Simulation summary

- ZrBeC (space group P63/mmc): DFT-PBE enthalpy of formation -0.58 eV/atom
- HfInB (space group P-3m1), no spin: DFT-r2SCAN density ρ 10.32 g cm⁻³, cohesive energy per atom 5.56 eV/atom, density of states at the Fermi level 0.47 per eV per atom
- WCdRa2O6 (space group I-42m, #121): r²SCANh calculated minimum vertical gap between the valence and conduction bands 2.93 eV, density ρ 7.30 g cm⁻³, formation energy with respect to competing phases 286 meV atom⁻¹
- HfRaF6 (space group P3m1, #156): PBE0 volume per atom 18.9 Å³ per atom
- Cu2RbI2Br (space group Cmcm, #63): r²SCAN+rVV10 calculated E_gap 2.40 eV
- C15 Ir2Sc (space group Fd-3m, #227): DFT-PBE enthalpy of formation -0.74 eV/atom; vs lab value: formation enthalpy = -199 kJ/mol, or -0.687 eV per atom (by direct synthesis calorimetry)
- CoK3F6 (space group P2_1/c, #14): r²SCAN+U largest local moment 3.15 μ_B, saturation magnetisation μ_0M_s 0.00 T, ferromagnetic stabilization energy relative to the lowest competing magnetic order -1 meV per magnetic atom
- Rb3Mo7S14F3 (space group C2/m): r²SCAN+rVV10 volume per atom 20.6 Å³ per atom
- WVTlCl6 (space group P3m1, #156): r²SCAN+U enthalpy of formation -1.24 eV/atom
- Ru2Mg13Gd3Li2 (space group Pmmm, #47): DFT-r2SCAN density ρ 3.80 g cm⁻³, formation energy with respect to competing phases 83 meV atom⁻¹, cohesive energy per atom 2.53 eV/atom, density of states at the Fermi level 0.44 per eV per atom
- Ba2SeI2 (space group R-3m, #166): DFT-HSE06 calculated minimum vertical gap between the valence and conduction bands 3.89 eV
- PCl3 (space group P-1, #2): DD-RSH-CAM offset of the lowest direct gap above the band gap calculated with DD-RSH-CAM 0.27 eV
- AlFeSr2O6 (space group P4/mmm, #123): DFT-r2SCAN density ρ 5.43 g cm⁻³, formation energy with respect to competing phases 9 meV atom⁻¹, cohesive energy per atom 5.50 eV/atom, density of states at the Fermi level 0.19 per eV per atom
- MnNa2H2O (space group Cmc2_1, #36): a test of r²SCAN's magnetic order (no splitting calculated) HSE06 mean altermagnetic band splitting 0.000 eV
- ScGd2Si2 (space group P4/mbm, #127): DFT-r2SCAN density ρ 6.08 g cm⁻³, cohesive energy per atom 5.07 eV/atom, density of states at the Fermi level 0.43 per eV per atom
- Ba2CoSbO6 (space group P4mm): DFT-r2SCAN total magnetic moment per atom 0.00 μ_B/atom
- Sr8LaRh (space group R-3m): DFT-PBE density ρ 3.10 g cm⁻³, formation energy with respect to competing phases 46 meV atom⁻¹, cohesive energy per atom 2.38 eV/atom, density of states at the Fermi level 1.39 per eV per atom
- Mn2CrLi4P3 (space group P4/nmm, #129): DFT-r2SCAN enthalpy of formation -0.65 eV/atom
- CdKBr3 (space group R3c, #161): DFT-r2SCAN density ρ 4.07 g cm⁻³, formation energy with respect to competing phases 40 meV atom⁻¹, cohesive energy per atom 2.59 eV/atom
- CuMgAs (space group P-62m, #189): DFT-r2SCAN density ρ 5.60 g cm⁻³, formation energy with respect to competing phases 30 meV atom⁻¹, cohesive energy per atom 3.24 eV/atom, density of states at the Fermi level 0.02 per eV per atom
- SrSiS3 (space group P2_1/c, #14): r²SCAN+rVV10 volume per atom 26.9 Å³ per atom
- TaScBa2S6 (space group P-3m1, #164): r²SCAN+rVV10 density ρ 4.73 g cm⁻³, formation energy with respect to competing phases 48 meV atom⁻¹, cohesive energy per atom 5.51 eV/atom
- Nb3Fe4RbO12 (space group P1, #1): r²SCAN+U largest local moment 3.35 μ_B, saturation magnetisation μ_0M_s 0.00 T, ferromagnetic stabilization energy relative to the lowest competing magnetic order -53 meV per magnetic atom
- Mn3Cd2O8 (space group C2/m, #12): DFT-HSE06 calculated E_gap 3.15 eV